## TiRhPdGa (I-4m2, #119)
optB88-vdW results
remark: doubtful: the average over energy may be far from the value at the Fermi level itself, and can even change the other way
DOS within ~0.4 eV of E_F: 0.592 states/eV per atom

## Mg4RhCu3 (P4/mmm, #123)
AM05 results
DOS within ~0.4 eV of E_F: 0.397 states/eV per atom

## ScAl2Si (P4/mmm, #123), Sn_Al center, 1 in 16
DFT (r2SCAN) results
DOS within ~0.4 eV of E_F: 0.370 states/eV per atom

## Mg3IrZn8 (P3m1, #156), Mn_Mg center (next to 4 Mg and 12 Zn), 1 in 9
optB88-vdW results
DOS within ~0.4 eV of E_F: 0.270 states/eV per atom
spin polarization near the Fermi level: -20.75 %
net μ_spin per cell: 2.171 μB
maximum spin magnetic moment on a single atom: 3.140 μB

## Hf5Se9Te (P3m1), Br substituting for Se (site 1 of 9), 1 in 27
r2SCAN+D3(BJ) results
DOS within ~0.4 eV of E_F: 0.215 states/eV per atom

## Zr2CrIr2CuAl2 (P-4m2, #115), Pt_Ir center (site 2 of 2), 1 in 8
DFT (PBEsol) results
DOS within ~0.4 eV of E_F: 0.512 states/eV per atom
spin polarization near the Fermi level: -23.59 %
net μ_spin per cell: 5.49 μB
maximum spin magnetic moment on a single atom: 2.281 μB

## cubic spinel CuCr2O4
DFT (r2SCAN) results
DOS within ~0.4 eV of E_F: 0.477 states/eV per atom
spin polarization near the Fermi level: 99.76 %
maximum spin magnetic moment on a single atom: 2.467 μB
expt.: CuCr2O4 (Fddd): ordered moment 2.61 μB (for Cr, 2 K, neutron powder diffraction)

## HfNb2AlC2 (P6_3/mmc, #194), Cr_Nb center, 25% Cr
hybrid DFT (HSE06) results
DOS within ~0.4 eV of E_F: 0.211 states/eV per atom
spin polarization near the Fermi level: 15.68 %
net μ_spin per cell: 2.794 μB
maximum spin magnetic moment on a single atom: 2.616 μB

## Cd4SnS3Te2 (Cm, #8), neutral V_Cd center (site 2 of 4), 30-atom cell
r2SCAN+SOC results
DOS within ~0.4 eV of E_F: 0.190 states/eV per atom

## Sc4Sb3Se (Cmmm), Nb substituting for Sb (site 1 of 2), 1 in 12
hybrid DFT (HSE06) results
DOS within ~0.4 eV of E_F: 0.275 states/eV per atom

## MnNi5Ga2 (Fmmm, #69)
MGGAC results
DOS within ~0.4 eV of E_F: 0.592 states/eV per atom
spin polarization near the Fermi level: -35.85 %
maximum spin magnetic moment on a single atom: 3.798 μB

## W2RhCo (I4/mmm, #139), Cu_Co center, 1 in 8
HSEsol results
DOS within ~0.4 eV of E_F: 0.376 states/eV per atom

## TaNbW2S8 (P-6m2)
GFN1-xTB (tight binding) results
DOS within ~0.4 eV of E_F: 0.485 states/eV per atom

## La2Pd5Pt3Al6 (Pm)
hybrid DFT (HSE06) results
DOS within ~0.4 eV of E_F: 0.353 states/eV per atom

## WB2 (R-3m, #166), Ti_W center, 25% Ti
BLYP results
DOS within ~0.4 eV of E_F: 0.265 states/eV per atom

## Sc6Te3SeS2 (C2/m)
hybrid DFT (HSE06) results
DOS within ~0.4 eV of E_F: 0.347 states/eV per atom

## Ti6PdSn (Pm-3, #200)
DFT (r2SCAN) results
DOS within ~0.4 eV of E_F: 1.117 states/eV per atom

## Ga5N4As (R3m, #160)
hybrid DFT (HSE06) results
DOS within ~0.4 eV of E_F: 0.065 states/eV per atom

## LaNi2Al5 (Immm, #71), Zn_Ni center, 1 in 8
DFT-LDA results
DOS within ~0.4 eV of E_F: 0.341 states/eV per atom

## NbW3S3Se5 (Cm), neutral W vacancy (site 1 of 3), 24-atom cell
vdW-DF-cx results
remark: doubtful: the cell, or its vacuum, may be too small for this result
DOS within ~0.4 eV of E_F: 0.431 states/eV per atom

## CrIr (P-6m2), Pd substituting for Ir, 1 in 18
hybrid DFT (HSE06) results
DOS within ~0.4 eV of E_F: 0.690 states/eV per atom

## Ta2Ni3Zn (P6_3/mmc, #194), Mo_Ta center, 1 in 12
DFT (PBEsol) results
DOS within ~0.4 eV of E_F: 1.065 states/eV per atom

## NbAu2 (P6/mmm, #191)
DFT (PBEsol) results
DOS within ~0.4 eV of E_F: 0.371 states/eV per atom

## Co4Cu (I4/mmm, #139), neutral V_Cu center, 25-atom cell
DFT (r2SCAN) results
DOS within ~0.4 eV of E_F: 0.763 states/eV per atom
spin polarization near the Fermi level: -65.54 %
net μ_spin per cell: 36.87 μB
maximum spin magnetic moment on a single atom: 1.953 μB

## Pt7Cu (Fm-3m, #225)
optB86b-vdW results
DOS within ~0.4 eV of E_F: 1.194 states/eV per atom

## Zr4GaSi (P4/mcc, #124)
DFT (r2SCAN) results
DOS within ~0.4 eV of E_F: 0.762 states/eV per atom

## L12 MnPt3 (Pm-3m), Ir substituting for Pt, 16.7% Ir
DFT (PBEsol) results
DOS within ~0.4 eV of E_F: 0.869 states/eV per atom
spin polarization near the Fermi level: 42.36 %
net μ_spin per cell: 7.739 μB
maximum spin magnetic moment on a single atom: 3.598 μB

## RuCu4Al5 (Cm, #8), neutral Cu_Al center (next to 5 Cu and 1 Ru), 30-atom cell
DFT (PBEsol) results
DOS within ~0.4 eV of E_F: 0.350 states/eV per atom

## ZrCuGe (Pnma, #62), Ti_Zr center, 1 in 8
DFT (PBEsol) results
DOS within ~0.4 eV of E_F: 0.459 states/eV per atom

## Y3TiFe8 (Cm), Ni substituting for Fe (site 2 of 4), 1 in 24
DFT (PBEsol) results
remark: doubtful
DOS within ~0.4 eV of E_F: 0.937 states/eV per atom
spin polarization near the Fermi level: -14.03 %
net μ_spin per cell: 33.93 μB
maximum spin magnetic moment on a single atom: 1.854 μB

## Pd2CuSn (P4/mmm), neutral Cu-on-Sn antisite, 32-atom cell
optB88-vdW results
remark: doubtful: the average over energy may be far from the value at the Fermi level itself, and can even change the other way
DOS within ~0.4 eV of E_F: 0.341 states/eV per atom

## La6P5S (C2/m), Hf substituting for La (site 2 of 2), 1 in 18
HISS results
remark: doubtful
DOS within ~0.4 eV of E_F: 0.193 states/eV per atom